Calculated properties

Formula; Symmetry; experiment; Theory; Atomic volume [Å^3/atom]
FeB-type MnB; Pnma, No. 62; volume 8.59 Å³/atom (300 K, diffraction); DFT (r2SCAN); 8.3
ZnSnSbP; I212121, No. 24; -; r2SCAN+rVV10; 26.5
CrB-type ThRu; -; -; DFT (r2SCAN); 22.3
MnFeNb4O12; P21212, No. 18; -; r2SCAN+U; 11.7
Ta2CoB2; Immm, No. 71; -; DFT (r2SCAN); 10.9
Ti4VBi2; I4/mcm; -; DFT (r2SCAN); 20.5
ScIrO4; P21/c; -; DFT (r2SCAN); 11.2
Ni5O8; R-3m; -; hybrid DFT (HSE06); 10.2